ThSi2-type YSi2 in I41/amd was studied in vdW-DF3-opt2, where its volume equals 19.1 Å³ per atom. Experiment gives YSi2 (P6/mmm) a volume of 17.53 Å³/atom (diffraction).
Within MACE-MPA-0 (machine-learned potential), MgNiC2O6 in R-3, #148 is found to have a lowest optical phonon at the zone centre (negative if imaginary) of 208.8 cm⁻¹.
Within GGA-PBEsol, CuHg2AlSe4 in Cm, #8 is found to have an energy of formation of -0.36 eV per atom.
Within GGA-PBEsol, UCo2Si2 in Fmmm, #69 (+3% (001) biaxial strain) is found to have a density of states within about 0.4 eV of the Fermi level of 1.459 states/eV per atom, a spin polarisation near the Fermi level of 9.72 %, a largest spin moment on one atom of 1.365 μB, an energy relative to the unstrained cell of 6.831 meV/atom and a mean in-plane stress, positive in tension of 3.961 GPa.